orthorhombic BaLaKS3 in Cmcm, #63 was studied in r²SCAN (remark: doubtful: the cell's symmetry or starting geometry may have kept it from a lower structure), where its calculated band gap equals 2.65 eV. tetragonal VPO5 in P4/nmm, #129 (started as P4/nmm) was studied in HSE (remark: doubtful: it relaxed to a cell whose proportions differ from the given one's by over 8%), where its calculated band gap equals 3.14 eV. Within HSE, rhombohedral HgP2 in R3m, #160 is found to have a calculated band gap of 0.74 eV. hexagonal Na2CO3 in P6_3/mmc, #194 (-0.5% biaxial strain in the (0001) plane) was studied in GW (G0W0@PBE), where its calculated band gap equals 5.96 eV. orthorhombic CdMgS2 in Cmc2_1, #36 was studied in HSE, where its calculated band gap equals 2.23 eV. Within M08-HX, trigonal ZnO in P3m1, #156 (+2.4% biaxial strain in the (0001) plane) is found to have a calculated band gap of 5.81 eV. Experiment gives unstrained ZnO (phase not stated) a band gap of 3.2 eV (near room temperature). Within GGA-PBEsol, tetragonal Ru2CoNiAl4 in P4/mmm, #123 (P4/mmm order with 100% unlike pairs) is found to have a calculated band gap of 0.00 eV. Within r2SCANh, monoclinic CaSeO3 in P2_1/c, #14 (+0.75% biaxial strain in the (010) plane) is found to have a calculated band gap of 5.55 eV. Within DD-r2SCANH, orthorhombic Ba4AsI5 in Immm, #71 is found to have a calculated band gap of 2.74 eV. SrAgTeBr in P4/nmm was studied in r2SCAN0, where its calculated band gap equals 2.90 eV. Within HSE, rhombohedral Pd2Se3 in R-3m, #166 (at 3 GPa) is found to have a calculated band gap of 0.00 eV. Sn2ZrS4Te2 in P-3m1 (at 8 GPa) was studied in HSE, where its calculated band gap equals 0.00 eV. β-HgS in F-43m (-3.6% uniaxial strain along [111], other dimensions held) was studied in HSE, where its calculated band gap equals 0.44 eV. When HgS (F-43m) is measured, the optical gap is 0.54 eV (film, absorption edge from transmission and reflection). Within r2SCAN+rVV10, monoclinic PbBi4S7 in Cm, #8 is found to have a calculated band gap of 1.03 eV. tetragonal Ag4Mg5Tl in P4/mmm, #123 (+4.5% biaxial strain in the (001) plane) was studied in HSE, where its calculated band gap equals 0.00 eV. orthorhombic In8P7As in Fmm2, #42 was studied in mBJ, where its calculated band gap equals 1.40 eV.